r2SCAN-D4//ωB97X-D3(BJ) predicts that the gas-phase dissociative ionization e⁻ + FeCpMe(CO) → FeMe(CO) + Cp⁺ + 2 e⁻ (remark: not checked against measurements) has a minimum energy thermochemically required for the reaction at 0 K of 11.38 eV.
r2SCAN meta-GGA predicts that substitutional Li (LiRh) in Rh (remark: the same calculation in PBEsol missed its lab check) has a relaxation volume of -1.9 Å^3, a slope of the defect formation energy versus biaxial strain in the (111) plane (tensile positive) of 48 meV/% and a dE_f/dε (uniaxial stress ∥ [100], tensile ε > 0) of 13 meV/%.
ωB97X-D3(BJ) predicts that gaseous RuCl2Br2⁺ (doublet, cation of: dibromodichlororuthenium) has a center-to-ligand Ru-Cl separation of 2.113 Å, a center-to-ligand Ru-Br separation of 2.251 Å, a Br–Ru–Br interatomic angle of 104 degrees, a θ(Br–Ru–Cl) of 108 degrees and a Cl–Ru–Cl interatomic angle of 119 degrees.
harmonic transition-state theory on r2SCAN+rVV10//rev-vdW-DF2 gives the reaction Ti(CH3NCH2)* → Ti* + CH3NCH2* on Al-terminated γ-TiAl(110) (remark: the same calculation in rev-vdW-DF2 missed its lab check on barriers; the surface itself rearranges; the energy of spin polarization is rev-vdW-DF2's; a much lower path may exist; the slab's lower magnetic state isn't used) a log₁₀ of the forward rate constant k_f (s⁻¹) at 200 °C of -7.7, a log₁₀ of the forward rate constant k_f (s⁻¹) at 300 °C of -4.1 and a log₁₀ of the forward rate constant k_f (s⁻¹) at 400 °C of -1.6.
RPBE//rev-vdW-DF2 predicts that *N₂H₄ + *Br → *NH₂NH + *HBr on W(110) (remark: a lower path, on which other bonds change too, may exist) has an activation energy relative to the separately adsorbed reactants of 2.14 eV.
r2SCAN on r2SCAN+rVV10 geometries gives a C atom (in C9H9O3Ru; bonded to O and Ru, and to 3 Ru of the surface; one of 2 alike) of the adsorbed product of the step Ru(dmbd)(CO)3 → C9H9O3Ru* + H* (Ru(dmbd)(CO)3 dissociates at a C-H bond of one of the diene's methyls; dmbd = 2,3-dimethylbutadiene) on Ru(0001) slab with an ordered (2×2) overlayer of O adatoms in threefold hcp positions (¼ monolayer) (surface coverage 0.99 nm⁻²) (remark: the product may have lower forms) a Bader atomic charge q(C) in the electronic ground state of 0.47 e, a C Bader charge (core-hole state, incl. hole charge) of -0.24 e, a gain in QTAIM electron population of the adsorbate due to the core hole (exaggerates the charge transfer) of 1.09 and a spread of the C 1s initial-state shifts across like atoms (highest minus lowest) of 0.05 eV.
HSE06 hybrid DFT predicts that C on Si's site next to N on Si's site in diamond cubic Si in Fd-3m (charge 0, spin 1/2, about C3v symmetry, nucleus: Si with 4 Si at 2.35 to 2.40 Å, 3.74 Å from the atom with the most spin, mean of 6 alike) (remark: sensitive to the k-mesh; the isotropic part lacks core polarization) has an isotropic hyperfine constant a(²⁹Si) of -8.89 MHz and a silicon-29 dipolar hyperfine coupling constant (A∥ − A_iso)/2 of -1.65 MHz.
RPBE on r2SCAN geometries predicts that Cu dissolved in cubic Ta in No. 229 (remark: the same calculation in r2SCAN missed its lab check) has an equilibrium interstitial diffusion activation energy Q, measured from its lowest-energy site of 2.90 eV.
r2SCAN+rVV10 gives initially bare m-HfO₂(1̄11) after adsorption of 0.8 HF/nm² (1.31 nm² supercell) (remark: a rebuilt layer, which a real surface needn't reach) an avg. Bader partial charge prior to modification, surface O binding 1 added H of -1.25 e, a mean Bader charge of surface O bonded to 1 added H, after modification of -1.27 e, a mean d(O–Hf) of intact back bonds, pre-modification, surface O receiving 1 added H of 1.969 Å and an average length of the unbroken O–Hf back bonds after surface modification, for surface O atoms with 1 added H attached of 2.351 Å.
r2SCAN+rVV10 predicts that epitaxial Pt strained to the in-plane lattice of Rh(110) (2 atomic layers) (remark: the slab's magnetism may be an artefact) has a surface work function of 5.41 eV, a minimum interatomic distance between the first monolayer and substrate Rh of 2.72 Å, a net atomic charge from Bader analysis, per first-layer atom of -0.09 e, a magnitude of the Hirshfeld spin moment per top-layer atom of 0.01 μB and a d-band center of the topmost atomic layer (E_F = 0) of -2.33 eV.
r2SCAN on r2SCAN+rVV10 geometries predicts that a surface Ni atom (bonded to 6 Si, and to Ti of the adsorbate; 1.2 Å below the adsorbate-free surface's top heavy atom; one of 2 alike) beside reacted TiCl4 (split into Cl3Ti (on Ni and Si) and Cl (on Si)) on pristine NiSi(010) in the Pnma setting with b as the smallest lattice parameter (surface coverage 0.89 nm⁻²) (remark: the thin slab distorts; the surface is metastable, as it has a lower form; other products may be lower) has a Bader atomic charge q(Ni) in the electronic ground state of -0.47 e, a Ni Bader charge (core-hole state, incl. hole charge) of -0.11 e and a spread of the Ni 2p3/2 initial-state shifts across like atoms (highest minus lowest) of 0.13 eV.
ωB97M-V//r2SCAN+rVV10 with a CCSD(T) cluster correction predicts that the etch step (*N)Si(OH)3 + HCOOH(g) → *NH + Si(OCHO)(OH)3(g) (HCOOH breaking the last Si-N back bond; once the site has reacted with 2 H2O) on beta-Si₃N₄ (0001) surface bearing 6.0 NH₂ and 6.0 NH per nm² (1.50 nm² supercell) (remark: not checked against measurements) has an E_ads of the reactant prior to reaction (more negative = stronger binding) of -0.81 eV, an E_rxn, isolated reactants to isolated products of 0.02 eV, an E(adsorbed products) − E(separated reactants) of -1.14 eV and a product desorption energy of 1.16 eV.
ωB97M-V/SMD//B3LYP-D4 with no outer waters gives [Ni(H₂O)₆]³⁺ in aqueous solution (octahedral structure, 2S + 1 = 2) a Ni IAO atomic charge of 1.63 e, an average net charge per water ligand from IAO population analysis of 0.23 e, a charge of the most positive hydrogen atom in the intrinsic atomic orbital basis of 0.469 e and an unpaired spin population on the Ni atom of 0.87.
DFT (PBEsol) gives hexagonal LiPd in No. 187 a unit cell dimension a of 2.742 Å and a unit-cell parameter c of 4.145 Å. In experiments on it, a = 2.767, c = 4.149 Å (diffraction).
r2SCAN meta-GGA predicts that V_O with added S near the a-SiO₂/a-InGaZnO₄ interface (model 2) (6.6 Å into the a-InGaZnO₄ from interface 1) (remark: one site in one model; the glass itself may hold the carrier; the same calculation in HSE06 missed its lab check) has a (+2/0) charge transition level above the a-InGaZnO₄ VBM of 0.56 eV.
transition-state theory on rev-vdW-DF2//r2SCAN+rVV10 gives the reaction O-TaCl4* + BEt3 → O-TaEtCl3* + BEt2Cl (ligand swap with a co-reactant; following O-H* + TaCl5 → O-TaCl4* + HCl; the grafted Ta is bonded to one O and one OH of the surface) on hydroxylated α-cristobalite SiO₂(101) with 4.9 single silanols per nm² (1.63 nm² supercell) (remark: not checked against measurements; a higher saddle may lie on the way) a log10(k/s⁻¹) from the adsorbed state at 100 °C of -2.2, a log10(k/s⁻¹) from the adsorbed state at 200 °C of 0.9, a log10(k/s⁻¹) from the adsorbed state at 300 °C of 3.0 and a log10(k/s⁻¹) from the adsorbed state at 400 °C of 4.5.
LAK on r2SCAN geometries predicts that an O atom (bonded to 1 In, 2 Ga and 1 Zn; 3.44 Å from the defect) at an O vacancy (charge 0; the missing O was bonded to 2 In and 1 Zn; nearest metals In at 1.6 Å, In at 1.7 Å, Zn at 2.2 Å, Ga at 3.2 Å and Zn at 3.3 Å) in low-density a-InGaZnO₄ model with ρ = 5.24 g·cm⁻³ (remark: such values missed their lab check; a learned potential made the glass) has a ¹⁷O quadrupole coupling C_Q (eQV_zz/h) of 3.64 MHz.
RPBE on r2SCAN geometries gives Ag diffusion via vacancies in cubic CoSi₂ in No. 225 (occupying the Co lattice site, associated with a missing Co atom) (remark: the same calculation in r2SCAN missed its lab check; an upper bound) a Q at fixed vacancy concentration of 1.97 eV.
r2SCAN+rVV10 predicts that Mg/O co-substituted wurtzite AlN (2.08% of cation sites Mg, 2.08% of anion sites O) (fully relaxed, single Al₄₇MgN₄₇O SQS) has an O effective coordination number of 3.8 and an average length of bonds to O of 1.922 Å.
optB88-vdW//rev-vdW-DF2 gives the surface species AlH(Me-amd) on aluminum/nickel-terminated NiAl(110) (Me-amd: N,N'-dimethylacetamidinate) (remark: the same calculation in rev-vdW-DF2 missed its lab check) a formation energy ΔE_f with respect to solid aluminum and gaseous CH₄, NH₃ and H₂ of 1.89 eV.
HSE06-D3(BJ)//r2SCAN+rVV10 predicts that the reaction Al(PMe3)2* + 3 F* → AlF3(PMe3)2(g) at the added Al atom (originally bonded to 5 F) on α-AlF₃(011̄2) with an added AlF₃ monomer (1.92 nm² supercell) (remark: not checked against measurements; a state may be metastable) has an etch product desorption energy of 3.43 eV.
harmonic transition-state theory on rev-vdW-DF2 gives the TaI₅* + Al* -> TaI₄* + AlI* step on the Al-terminated Al₃Ta(110) slab (remark: this method missed its lab check on barriers; close to its periodic image, so may depend on the cell's size) a log10 k_fwd (s⁻¹ per site, unit coverages) at 200 °C of 12.4, a log10 k_fwd (s⁻¹ per site, unit coverages) at 300 °C of 12.4 and a log10 k_fwd (s⁻¹ per site, unit coverages) at 400 °C of 12.3.
r2SCAN meta-GGA gives an O atom (neighbours In at 2.04 Å (which has 4 O), Zn at 2.13 Å (5 O), Zn at 2.14 Å (5 O), Zn at 2.15 Å (4 O); 2.78 Å from the defect) at an O vacancy holding one H (charge +1; as H on metal; the missing O was bonded to 1 In and 3 Zn; nearest metals In at 1.9 Å, Zn at 2.0 Å, Zn at 2.0 Å, Zn at 2.3 Å and Zn at 3.4 Å) in amorphous InZnO_x (In/Zn = 1/3) (remark: such values missed their lab check; a learned potential made the glass; includes a lasting rearrangement of the glass) a ¹⁷O quadrupole coupling C_Q (eQV_zz/h) of 3.07 MHz and an EFG asymmetry parameter η of 0.74.
DFT-LDA gives the non-polar Pbcn phase of Hf₀.₅Zr₀.₅O₂ with 12.5% of the cations replaced by Sc and 12.5% by Ta (fully relaxed, single Hf₁₂Zr₁₂Sc₄Ta₄O₆₄ SQS) (remark: not checked against measurements) a min(a_pc, b_pc, c_pc) of 4.884 Å, a pseudocubic lattice parameter b_pc, with a_pc ≤ b_pc ≤ c_pc of 5.132 Å and a length of the longest pseudocubic cell edge of 5.616 Å.
HSE06 ΔSCF on r2SCAN geometries predicts that a S substitutional on O (SO) in β-Ga₂O₃ in No. 12 (charge +2, on the O site with 3 Ga at 1.84 to 1.94 Å, atom: S with 1 O at 1.69 Å and 3 Ga at 2.25 to 2.68 Å, part of the defect) (remark: such values missed their lab check, which had only other elements) has a S 2p core-level binding energy shift relative to substitutional S on the O site in charge state 0 of 3.11 eV.
r2SCAN+rVV10 predicts that the band of the bend of OH bonded to three La (the 3rd highest in wavenumber of 6 such; one mode per cell) on hydroxyl-terminated hexagonal La₂O₃(0001) with a surface OH density of 10.0 nm⁻² (1.2 nm² surface cell) (remark: not checked against measurements; one of several forms of this termination) has an infrared intensity per cell for polarization perpendicular to the surface of 2.2 km/mol.
binary-encounter-Bethe (BEB) theory on Hartree-Fock orbitals with an ωB97M-V threshold predicts that gaseous MgBr (name: magnesium monobromide) (remark: not checked against measurements) has a peak electron-impact TICS of 7.92 Å² and a position of the maximum in the electron ionisation cross-section of 48 eV.
TASK predicts that an O vacancy near the amorphous Al₂O₃/β-Ga₂O₃(2̄01) interface (2.6 Å deep in the a-Al₂O₃ layer measured from interface 2, bonded to 3 Al) (remark: one site in one model; a metastable level in HSE06; includes a wider rearrangement of the stack; not converged with the cell's size; a lower structure may be missing; the same calculation in HSE06 missed its lab check) has an E(+2/+1) − E_V(β-Ga₂O₃) of 3.39 eV.
optB88-vdW//rev-vdW-DF2 gives the elementary step Ir(CH₃)F₅* + H* → IrF₅* + CH₄* on Al/Ir-terminated IrAl(110) (remark: this method puts whole depositions too far uphill) a ΔE_rxn (species adsorbed separately) of -1.29 eV.
PBE0-D3(BJ)//ωB97X-D3(BJ) predicts that gaseous BMe2 (name: dimethylboron) (remark: not checked against measurements) has a vertical ionisation energy (VIE) of 7.35 eV, an adiabatic EA of -0.11 eV and a VDE of the anion of 0.13 eV.
r2SCAN+rVV10 predicts that wz-AlN:Zn,Ta with 16.7% Zn and 8.33% Ta as percentages of all cation sites (fully relaxed, single Al₃₆Zn₈Ta₄N₄₈ SQS) has a volume per cation site of 21.80 Å^3, a c/a ratio of 1.595 and a mean internal coordinate u of 0.3816.
r2SCAN meta-GGA predicts that cation-codoped polar orthorhombic Hf₀.₅Zr₀.₅O₂ containing Ga (12.5% of cation sites) and Ta (12.5% of cation sites) (stress-free, one Hf₁₂Zr₁₂Ga₄Ta₄O₆₄ SQS, monodomain, 1 = long axis, 3 = polarization direction with fluorite as the nonpolar reference) (remark: not checked against measurements; the polar phase is strongly distorted) has an elastic modulus C11 of 181 GPa, an elastic modulus C22 of 348 GPa, an elastic modulus C33 of 354 GPa, an elastic modulus C23 of 119 GPa, an elastic modulus C13 of 40 GPa and an elastic modulus C12 of 83 GPa.